r2SCAN gives cubic Laves phase CaIr2 an atomic volume of 17.8 Å³/atom.

r2SCAN predicts that LaGaTeO6 [P-31c] has an atomic volume of 13.4 Å³/atom.

r2SCAN gives K2ZnSi2O6 [C2221] an atomic volume of 14.2 Å³/atom. As measured, it has a volume of 14.29 Å³/atom (293 K, diffraction).

r2SCAN+U gives CaNiPt3O8 [R-3m] an atomic volume of 13.8 Å³/atom.

r2SCAN predicts that inverse perovskite barium lithium hydride has an atomic volume of 12.8 Å³/atom.

r2SCAN+rVV10 predicts that GeOSe [P2_1/c] has an atomic volume of 21.7 Å³/atom.

r2SCAN predicts that KCu3S2 [C2/m] has an atomic volume of 17.8 Å³/atom. In the lab, it shows a volume of 18.23 Å³/atom (diffraction).

r2SCAN+U predicts that AgFe(SO4)2 [C2/m] has an atomic volume of 12.8 Å³/atom.